First-principles data

When In<sub>4</sub>BAs<sub>5</sub> (I-4, #82) is calculated with mBEEF, the volume per atom is 24.7 Å³/atom.
We ran GGA-PBEsol on fluorite-type SrCl<sub>2</sub> and found that its volume per atom is 27.5 Å³/atom. Measurements on it find a volume of 28.30 Å³/atom (diffraction).
When SnGe<sub>2</sub>SeTe<sub>2</sub> (P3m1, #156) is calculated with SCAN+rVV10, the volume per atom is 26.9 Å³/atom.
When CdZn<sub>2</sub>STe<sub>2</sub> (I-4m2, #119) (under uniaxial strain of +3% in the [001] direction) is calculated with HSE, the volume per atom is 27.8 Å³/atom.